Calculated properties

GGA-PBE predicts that the (010) surface of Al$_{3}$BP$_{4}$ in Cm (slab thickness = 3.7 Å) has an electron affinity of 4.0 eV.
GGA-PBE predicts that a neutral Li interstitial in TaSiC2 in R3m (28-atom cell) has a density of states within about 0.4 eV of the Fermi energy of 0.302 states/eV per atom.
r2SCAN+rVV10 predicts that Co substituting for Fe in zinc-blende FeN in F-43m (1 in 16) (remark: doubtful) has an energy of substitution of 0.1 eV.
r²SCAN predicts that MgZnTi$_{2}$O$_{6}$ in R3 has a cell volume per atom of 10 A^3/atom.
GGA-PBE gives the (100) surface of hafnium germanate in Cmmm (slab thickness = 6.6 Å) an E$_{surf}$ of 0.6 J/m2.
HSE06@PBE predicts that Be4TeO7 in F-43m (remark: doubtful) has a calculated widest gap in the density of states around E$_{F}$ of 3.297 eV.
GGA-PBEsol predicts that the (110) surface of MnCoPdNi in Pmm2 (slab thickness = 4.2 Å) has a density of states within about 0.2 eV of the Fermi energy of 1.114 states/eV per atom, a spin polarisation near the Fermi level of -62.92 % and a largest local spin magnetic moment μ$_{spin}$ of 3.703 Bohr magnetons.
LDA gives gamma′-AlCo$_{3}$ a cell volume per atom of 10 A^3/atom.
PBEsol+U gives Cd$_{3}$ZnTe$_{2}$S$_{2}$ in Cmm2 a cell volume per atom of 28 A^3/atom.
GGA-PBE predicts that the (010) surface of Pt2GeSi in Pmc21 (18.3 Å film) has an E$_{surf}$ of 1.6 J/m2.
GGA-PBEsol gives the (11$\bar{2}$0) surface of Li$_{4}$Cu$_{2}$AgAl in R$\bar{3}$m (slab thickness = 4.2 Å) a density of states within about 0.2 eV of the Fermi energy of 0.409 states/eV per atom.
MACE-MPA-0 (machine-learned potential) predicts that PtAuIn$_{4}$ in R$\bar{3}$m has an elastic constant C$_{44}$ of 20.70 GPa.
RPBE gives Sr$_{3}$ZrHfTiO$_{9}$ in Amm2 an enthalpy of formation of -3.2 eV atom⁻¹.
PBE+D3(BJ) gives CdAs in Pbca (remark: doubtful: it includes the strain energy of another functional's geometry) an enthalpy of formation of 0.0 eV atom⁻¹.
GGA-PBEsol gives NaLi$_{3}$Cu$_{4}$O$_{4}$ in Imm2 a compression modulus of 65 GPa.
vdW-DF-cx predicts that Br substituting for S (site 1 of 6) in CdZn5S6 in P3m1 (1 in 18) (remark: doubtful: it includes the strain energy of another functional's geometry) has an energy of substitution of 1.8 eV.
LDA gives a Bi$_{Se}$ center (site 2 of 2) in KSbSe$_{2}$ in P2/c (1 in every 16 substituted) (remark: doubtful: it includes the strain energy of another functional's geometry) an energy of substitution of 2.1 eV.
PET-MAD-S 1.6 (machine-learned potential) predicts that ordered MoAs$_{0.5}$P$_{1.5}$ in Cm has an excess enthalpy over a mechanical mixture of C2/m MoP$_{2}$ and C2/m MoAs$_{2}$ of 28.20 meV per atom.
HSE06@PBE predicts that MgZnRh$_{4}$O$_{8}$ in F$\bar{4}$3m has a calculated electronic band gap of 2.6 eV.
SCAN gives a 2D form of Hf$_{2}$SnS$_{3}$Se$_{3}$ an electron affinity of 5.5 eV.
r²SCAN predicts that the (110) surface of IrCo$_{2}$Ni in Pmmm (slab thickness = 8.4 Å) (remark: not the ground state) has a density of states within about 0.2 eV of the Fermi energy of 1.058 states/eV per atom, a spin polarisation near the Fermi level of -69.89 % and a largest local spin magnetic moment μ$_{spin}$ of 2.090 Bohr magnetons.
r²SCAN gives the (100) surface of Ba4Sr in I4/m (10.8 Å film) a density of states within about 0.2 eV of the Fermi energy of 1.224 states/eV per atom.
HSE predicts that the (001) surface of rock-salt rubidium fluoride in Fm$\bar{3}$m (slab thickness = 5.7 Å) has a calculated electronic band gap of 6.4 eV. Experimentally, bulk RbF (NaCl structure, Fm-3m) has a band gap of 10.3 eV.
GGA-PBE predicts that face-centered cubic cobalt has a cell volume per atom of 11 A^3/atom. When Co (Fm-3m) is measured, the volume is 11.13 Å³/atom (291 K, diffraction).
r²SCAN gives the (112̄0) Ge₃SSeTe surface in P3m1, No. 156 (5.9 Å thick film) an electron affinity of 4.3 eV.
PBE0@PBE predicts that a Si$_{Ge}^{0}$ center (site 2 of 5) in ordered Ge$_{0.3125}$Si$_{0.6875}$ in Pm (calculated in a cell of 32 atoms) has a calculated widest gap in the density of states around E$_{F}$ of 1.468 eV and a calculated energy separation between the highest filled and lowest empty states of 1.468 eV.
GGA-PBE gives a V$_{Si}^{0}$ center (next to 3 Mo, 5 Si and 2 W) in W$_{2}$MoSi$_{6}$ in Fmmm (calculated in a cell of 27 atoms) an average outward displacement of the defect's nearest neighbors of -0.002 angstrom and a maximum host-atom displacement Δr$_{max}$ of 0.124 angstrom.
GGA-PBEsol gives a Zr$_{Nb}$ center in ordered Ta$_{0.5}$Nb$_{0.5}$Al$_{3}$ in P4/mmm (1 in every 4 substituted) a density of states within about 0.4 eV of the Fermi energy of 0.196 states/eV per atom.
HSE06@PBE gives a (001) film of GeO2 (about 7 Å thick) an electron affinity of 6.5 eV.
SCAN gives a Sb$_{Sn}$ center (next to 4 Sn) in ordered Sn$_{0.5}$Ge$_{0.3}$Si$_{0.2}$ in Cm (1 in every 15 substituted) (remark: doubtful) a density of states within about 0.4 eV of the Fermi energy of 0.152 states/eV per atom.
LDA gives the (11-20) surface of ScTlSe2 in R-3m (7.8 Å film) an electron affinity of 3.8 eV.
GGA-PBE predicts that the (010) surface of HfNbAl$_{6}$ in C2/m (slab thickness = 9.7 Å) has an average distance from each atom to its closest neighbor of 2.714 angstrom, a slab thickness between the outermost nuclei of 7.941 angstrom and a smallest interatomic separation of 2.643 angstrom.